Calculated properties

At the PBEsol level, Pd8GaGe2 [Immm] shows a volume of 14.7 Å³ per atom.
According to PBEsol, Au6Ge5In2Sn3Sr4 [Fmm2, No. 42] has a volume of 23.0 Å³ per atom.
At the HSE06+D3 level, WMoS4 [Cm] shows a volume of 17.8 Å³ per atom.
At the TM level, C4Hf3Mo2N2Ti [C2, No. 5] shows a volume of 11.1 Å³ per atom.
According to PBEsol, Fe5Rh [C2/m, No. 12] has a volume of 11.7 Å³ per atom.
According to MEAM (force field), Al3Co3Ni [R3m, No. 160] (remark: doubtful: it relaxed to a cell whose proportions differ from the given one's by over 8%) has a volume of 13.0 Å³ per atom.
According to PBEsol, WMoPd4 [P4/mmm] has a volume of 14.7 Å³ per atom.
According to PBEsol, CFe2Ge2LaY [Cm, No. 8] has a volume of 16.6 Å³ per atom.
At the PET-OMat-S (machine-learned potential) level, Zr2Cu3Al [Fmmm] shows a volume of 16.0 Å³ per atom.
At the EAM (force field) level, AuCu4 [I4/m, No. 87] shows a volume of 12.7 Å³ per atom.
At the MACE-MPA-0 (machine-learned potential) level, CdIr8Mg5Si2 [Amm2, No. 38] shows a volume of 14.5 Å³ per atom.
According to r2SCAN, WSb2S [C2/m] has a volume of 24.3 Å³ per atom.
At the PBEsol level, Au [C2/m] shows a volume of 17.0 Å³ per atom. When Au (Fm-3m) is measured, the volume is 16.96 Å³/atom (diffraction).
According to PBEsol, AuBiSr [P6_3mc, No. 186] has a volume of 28.4 Å³ per atom. As measured, AuBiSr (P63/mmc) has a volume of 28.80 Å³/atom (diffraction).
At the r2SCAN+SOC level, BaSi2 [P6/mmm] shows a volume of 25.0 Å³ per atom. Measurements on BaSi2 (P6/mmm) find a volume of 26.87 Å³/atom (diffraction).
According to PBEsol, Ti3In [P4/mmm] has a volume of 17.6 Å³ per atom.
According to PBEsol, MoNb6W [Cmmm, No. 65] has a volume of 16.9 Å³ per atom.
At the r2SCAN level, Ca5S4Se [C2/m, No. 12] shows a volume of 23.8 Å³ per atom.
According to rVV10, Ti2STe3 [Pm] has a volume of 26.3 Å³ per atom.
According to PBEsol, HfNb2C3 [P-3m1] has a volume of 11.4 Å³ per atom.
At the PBEsol level, As2Pt2Sr [P2_1/c, No. 14] shows a volume of 19.6 Å³ per atom.
At the rMS-RPBEl level, AuBaTe3Y [Cmcm, No. 63] shows a volume of 32.7 Å³ per atom.
According to r2SCAN, K4PbSe2SnTe2 [Pm, No. 6] has a volume of 40.5 Å³ per atom.
According to rVV10, I3Ni [R-3, No. 148] has a volume of 31.7 Å³ per atom.